Simulation summary

Compound	Space group	Case	Theory	Remark	Calculated smallest valence-to-conduction band gap at the same k-point [eV]	experiment
Cd5S3Se2	R3m	(11-20) surface, 8.4 Å film	DFT (PBE)	-	1.635	-
Mg3 P2	#164	(11-20) surface, film 10.3 angstroms in thickness	HSE06@PBE	-	1.510	bulk Mg3 P2 (Ia-3): band gap 1.6 eV (approximate value)
WSeTe	P-3m1	-	HSE06@PBE	-	1.873	-
hexagonal-diamond Ge	P63/mmc	(0001) surface, 6.6 Å film, hydrogen-capped	vdW-DF-cx	-	0.524	-
Cd2Hg2ZnS5	Imm2	-	rSCAN	-	0.886	-
AgCu2Al3O6	C2/m	(100) surface, 19.4 Å film	DFT (PBEsol)	-	0.571	-
ZnCd2Hg3S3Te3	Cm	(010) surface, 19.5 Å film	HSE06 hybrid DFT	-	0.890	-
ordered MoS1.5Se0.5	#11	-	DFT-LDA	-	1.292	-
Ga2 S3	#44	(110) surface, film 13.7 angstroms in thickness	HSE06 hybrid DFT	-	3.507	bulk Ga2 S3 (α, monoclinic, Cc): optical gap 3.44 eV
CsCl-type CsBr	#221	(110) surface, film 15.0 angstroms in thickness	WC	-	4.061	bulk CsBr (Pm-3m): band gap 7.5 eV (mean value)
Pt1 S1	#131	(101) surface, film 12.1 angstroms in thickness	DFT (PBEsol)	-	0.537	bulk Pt1 S1 (P42/mmc): band gap 0.64 eV (thermal gap)
ordered PbS0.5Se0.5	#99	(110) surface, film 12.3 angstroms in thickness	DFT (PBE)	-	1.209	bulk PbS0.5Se0.5 (alloy, Fm-3m): band gap 0.33 eV (300 K)
InAlP2	Pmn21	(100) surface, 8.0 Å film	GLLB-SC	-	3.506	Al0.5In0.5P (alloy, F-43m): smallest direct gap 2.69 eV (film, 5 K)
ordered Mo0.5W0.5S2	#12	-	HSE06 hybrid DFT	-	2.119	Mo0.5W0.5S2 (alloy, P63/mmc): smallest direct gap 1.86 eV (300 K, A exciton transition energy, exciton binding not added)
cubic SbNa3	-	-	r²SCAN+D3(BJ)	-	1.198	SbNa3 (hexagonal, P63/mmc): band gap 1.1 eV (n-type photocathode)
As1 Cd1 I1 Zn1	#160	(11-20) surface, film 4.4 angstroms in thickness	DFT (PBEsol)	-	2.490	-
t-HfO2	-	-	HSE06@PBE	-	6.625	HfO2 (phase not stated): smallest direct gap 5.9 eV
Hf1 O4 Sn1	#11	-	DFT (PBE)	-	2.688	-
ordered Ga0.4Al0.6Sb0.8As0.2	#160	(11-20) surface, film 8.7 angstroms in thickness	DFT (PBE)	-	1.097	-
S1 Sb2 Te2	#160	nanosheet, 1 monolayer	PBE+D3(BJ)	-	0.889	-
HfPtS2Se2	Pm	sheet, 1 layer	PBE+D3(BJ)	-	0.934	-
Ge1 P1	#12	nanosheet, 3-layer	HSE06@PBE	-	1.265	bulk Ge1 P1 (C2/m): band gap 0.9 eV
alpha-HgI2	#137	nanosheet, 3-layer	PBE+D3(BJ)	-	1.371	bulk HgI2 (P42/nmc): band gap 2.13 eV
Ge1 O4 Ti1	#113	(100) surface, film 6.8 angstroms in thickness	DFT (PBE)	-	2.351	-
S1 Se1 Zr1	#156	nanosheet, 3-layer	PBE+D3(BJ)	-	1.170	-
PbFCl-type SrFBr	-	(100) surface, film 8.3 angstroms in thickness	DFT (PBE)	-	4.280	-
ordered Ga1.5Al0.5S3	#8	(010) surface, film 7.3 angstroms in thickness	HSE06 hybrid DFT	doubtful: the cells may differ in a second way, such as a distortion that only some of them made, so their differences needn't come from the stated change	2.559	-
InAlAsSb	R3m	(11-20) surface, 8.7 Å film	DFT (PBEsol)	-	0.993	-
wurtzite ZnTe	-	(11-20) surface, film 8.5 angstroms in thickness	DFT (PBEsol)	-	2.129	ZnTe (P63mc): optical gap 3.13 eV (nanostructure, 1.5 nm, (11-20) face, UV-Vis absorption)
ordered CdSe0.5Te0.5	#156	(11-20) surface, film 9.1 angstroms in thickness	HSE06 hybrid DFT	-	2.233	-
Hf2 Se6 Zr1	#12	-	PBE0@PBE	-	1.891	-
alpha-CdSO4	#31	(100) surface, film 6.6 angstroms in thickness	DFT (PBEsol)	-	2.962	-